Computed values

At the r²SCAN level, RbAlSi in P4/nmm shows a r2SCAN square-wire resistivity ρ (w = 8 nm, T = 300 K) of 79.6 μΩ-cm.

According to r²SCAN, Na₂InSb in I4/mmm has a theoretical Eg of 0.00 eV.

At the r²SCAN level, RbAcHf₂O₆ in Pmn2₁ shows a total magnetic moment per atom of 0.00 Bohr magnetons per atom.

According to r²SCAN, ZnGeN2 in I-42d has a maximum eigenvalue of the hole effective-mass tensor of 1.07 m₀, an energy separation between the highest and second-highest valence bands at the VBM k-point of 0.17 eV, a minimum energy separation to the next conduction band for states near the CBM of 1.55 eV and a closest approach in energy of the top valence band to the next lower band around the VBM of 0.09 eV.

At the HSE level, Ba₂BiSbO₆ in R-3 shows a theoretical minimum direct band gap of 4.03 eV, a theoretical energy gap including spin-orbit interaction of 2.63 eV, a density ρ of 7.46 g cm⁻³ and an energy relative to competing phases of -10 meV per atom.

According to r2SCAN+rVV10, Ag₅HgSbO₆ in P-31c has a localized surface plasmon resonance quality factor −ε1/ε2 at 633 nm of 0.00, a R at 633 nm of 24 %, a visible light transmission (VLT) at 10 nm film thickness of 67 % and a polarised reflectance contrast ΔR at 633 nm of 2 points.

At the r²SCAN level, YTiNbO6 in P212121 shows a total magnetic moment per atom of 0.00 Bohr magnetons per atom.

According to r²SCAN, BaPdP in P2₁3 has a density ρ of 6.34 g cm⁻³, an energy relative to competing phases of -81 meV per atom, a cohesive energy of 4.28 eV atom⁻¹ and a DOS at EF of 0.31 per eV per atom.

At the r2SCAN+rVV10 level, KAuTe in Pmma shows a density ρ of 5.78 g cm⁻³, an energy relative to competing phases of 37 meV per atom and a cohesive energy of 3.11 eV atom⁻¹.

According to r²SCAN, Ba₂NH in R-3m has an electronic part of the relative permittivity (εel) of 6.38.

According to r2SCAN+rVV10, Ge₂ICl₃ in Pm has a theoretical Kane parameter Ep for the transition across the lowest direct bandgap of 1.16 eV.

At the r²SCAN level, Li₂CaSi₂ in I4/mmm shows a V/N of 19.6 A^3/atom.

At the an independent-particle absorption spectrum (r2SCAN+rVV10, shifted to HSE06's gap) level, CaSnSiS₄ in P2₁ shows a Δn(589 nm) of 0.052, an index of refraction at 589 nm of 2.79 and a theoretical energy of the absorption threshold above the fundamental gap of 0.13 eV.

According to strained cells' levels (r2SCAN, without spin-orbit coupling), CaO in P6₃/mmc (temperature: 300, bands: hse06, carriers: holes, doping: 19) has a DP constant for holes of 2.9 eV.

At the r²SCAN level, ScZr₂S₄ in Cmmm shows a density ρ of 4.27 g cm⁻³, an energy relative to competing phases of 53 meV per atom, a cohesive energy of 5.82 eV atom⁻¹ and a DOS at EF of 0.43 per eV per atom.

According to Pollmann-Büttner model on r2SCAN, with the ions' screening, LiInS₂ in Pmc2₁ has a direct exciton binding energy including phonon screening of 0.0707 eV and a direct exciton radius including ionic screening of 13.9 Å.

According to GGA-PBEsol, Rb₂MnBr₄ in I4/mmm has a bandwidth W of the frontier d states of 2.26 eV, a largest hopping integral in the frontier d bands of 0.321 eV and a spread of the on-site energies of the frontier d orbitals of 0.67 eV.

Experiment gives RbReO4 (H0_4, I41/a) a density of 4.99 g/cm³. At the r²SCAN level, RbReO₄ in P2₁/c shows a density ρ of 4.70 g cm⁻³ and a cohesive energy of 5.31 eV atom⁻¹.

At the r2SCAN+D4 level, Hg₂SbF₇ in C2 shows a formation energy per atom of -2.04 eV atom⁻¹.

At the r2SCAN, averaged at 300 K level, CsV₂SbO₈ in P2₁/c shows a mean hole effective mass mh* of 6.64 m₀.

According to r2SCAN+rVV10, from the optical spectrum, Li₂ZnGa in P6₃/mmc has a Drude plasma frequency of 6.11 eV.

According to r2SCAN+rVV10, Sc₃Be₃SiAs in R3m has a total magnetic moment per atom of 0.00 Bohr magnetons per atom.

At the r²SCAN level, NaAsSe₂ in P2/c shows a total magnetic moment per atom of 0.00 Bohr magnetons per atom.

According to LDA, elpasolite Cs₂LiLaCl₆ has an absorption length at 30.4 nm (TDDFT) of 114.5 nm, an absorption length at 58.4 nm (TDDFT) of 11.4 nm, a 30.4 nm reflectivity calculated with time-dependent DFT of 0.44 %, a 58.4 nm reflectivity calculated with time-dependent DFT of 8.2 % and an attenuation length at λ = 30.4 nm normalized to its value at λ = 58.4 nm of 10.0.

Experimentally, CdSe (P63mc) has a thermal conductivity of 7.2 W/(m K) (polycrystal, 295 K, less the electrons' part, laser flash). At the Boltzmann equation in r2SCAN+rVV10 level, wurtzite CdSe in P6₃mc (temperature: 300, grain: 50) shows a BTE-calculated mean phonon thermal conductivity κph at 300 K using the r²SCAN functional of 5.17 W/m-K, a 300 K lattice thermal conductivity (LTC) in the lowest-κ direction from r2SCAN Boltzmann transport calculations of 5.02 W/m-K, a r2SCAN Boltzmann-transport lattice thermal conductivity anisotropy (highest/lowest direction) at 300 K of 1.09, a r2SCAN BTE mode-averaged phonon linewidth normalized by frequency at 300 K of 2.7 %, a fractional contribution of intermode tunnelling to κph at T = 300 K from the phonon Boltzmann equation in r2SCAN of 1 % and a lattice part of the thermal conductivity at 50 nm grain size and 300 K calculated with dispersion-inclusive r²SCAN of 2.4 W/m-K.

At the r²SCAN level, Cs₂GaF₅ in P4/mmm shows a formation energy per atom of -3.05 eV atom⁻¹.

At the Boltzmann equation in PET-MAD, on a structure that the potential relaxed and DFT didn't level, Li2GeTeO6 in R3 (temperature: 300) shows a proportion of lattice thermal conductivity due to interband phonon tunnelling at 300 K (Boltzmann transport, machine-learned interatomic potential) of 5 %, a relative weight of the four-phonon channel in the scattering of phonons that carry heat, from MLIP-based Boltzmann transport at 300 K of 9 % and a phonon mean free path at 50% cumulative lattice thermal conductivity at 300 K (BTE, machine-learning potential) of 29.8 nm.

Experiment gives Ti2N (I41/amd) a volume of 12.58 Å³/atom (diffraction). According to r²SCAN, Ti₂N in P-3m1 has a V/N of 12.3 A^3/atom.

At the r2SCAN+rVV10 level, Hg₂Sb₃Cl in C2/c (remark: without LO-TO splitting) shows a highest optical phonon frequency at Γ of 186 cm^-1.

At the DD-r2SCANH with spin-orbit coupling level, Li₂Th(CN₂)₃ in P6₃/mcm shows a theoretical Eg of 5.40 eV.

In experiments on Cr2O3 (R-3c), the formation enthalpy is -270 kcal/mol (298 K). At the HSE level, Cr2O3 in Ia-3 shows a formation energy per atom of -2.29 eV atom⁻¹.

At the an independent-particle absorption spectrum (r2SCAN, shifted to HSE06's gap) level, HfZrO2Se2 in R3m shows a Δn(589 nm) of 0.319, an index of refraction at 589 nm of 2.86 and a theoretical energy of the absorption threshold above the fundamental gap of 0.27 eV.